Simulation summary

GeSi₃C₃Sn (P3m1, trigonal), biaxial ε∥ = -0.75%, (101̄0) plane; DFT-PBEsol; N(E) within ~0.2 eV of EF 0.153 states/eV per atom; E_strain 1.597 meV per atom; average in-plane stress (σxx + σyy)/2 (tensile > 0) -2.370 GPa
MnO2 (Fd-3m), -1.5% biaxial strain in the (001) plane; DFT-PBEsol; max. atomic spin moment ms 2.801 μB; E_strain 3.173 meV per atom; average in-plane stress (σxx + σyy)/2 (tensile > 0) -2.871 GPa; vs experiment: unstrained MnO2 (rutile, P42/mnm): ordered moment 2.34 μB (for Mn, neutron scattering)
CuGaAl (Fmmm); PET-MAD-S 1.6 (machine-learned potential); min. optical phonon freq. at Γ (imag. as negative) 78.10 cm-1
zinc-blende Si₀.₅Ge₀.₅ (F4̄3m, cubic), external pressure of 2 GPa; DFT-r2SCAN; ρ 4.016 g cm⁻³; mean nearest-neighbour distance 2.382 Å; shortest Si–X distance (X any atom) 2.382 Å
Zr₄Hf₃N₇ (Immm, orthorhombic); vdW-DF2; N(E) within ~0.4 eV of EF 0.318 states/eV per atom
BiTiBaLiO₆ (F4̄3m, cubic), external pressure of 12 GPa; PBE+U (remark: doubtful); harmonic mean of the directional hole effective masses 1.286 m_0
ordered AlP₀.₅As₀.₅ (Pmn2₁, orthorhombic); DFT-r2SCAN; longitudinal sound velocity vl (polycrystalline) 6.938 km/s; vt (polycrystal) 3.971 km/s; Debye temperature from elastic constants 471.1 K
MoTaC₂ (P4/mmm, tetragonal); DFT-PBEsol; elastic constant C13 134.5 GPa; elastic constant C33 744.3 GPa; elastic constant C44 167.6 GPa; Hill-averaged Poisson ratio 0.246; longitudinal sound velocity vl (polycrystalline) 7.333 km/s; vt (polycrystal) 4.258 km/s
GaAlO3 (R32); DFT-PBEsol; cell length a 4.896 Å; c-axis length 13.23 Å; ρ 5.246 g cm⁻³; mean nearest-neighbour distance 1.898 Å; shortest Al–neighbor distance in the first coordination shell 1.875 Å; maximum first-shell Al–neighbour separation r_max 1.983 Å
BiSbSe₃, sheet; DFT-HSE06; calculated E_gap 1.18 eV
dicalcium germanide (P6₃/mmc, hexagonal), external pressure of 8 GPa; DFT-PBEsol; volume 22.2 Å3/atom; vs experiment: Ca2Ge (P63mc) at ambient pressure: volume 31.39 Å³/atom (diffraction)
CrB-type nickel monoboride, [001] axis strained uniaxially by +1.5%; PET-MAD-S 1.6 (machine-learned potential); volume 7.9 Å3/atom; vs experiment: unstrained NiB (Cmcm): volume 8.02 Å³/atom (diffraction)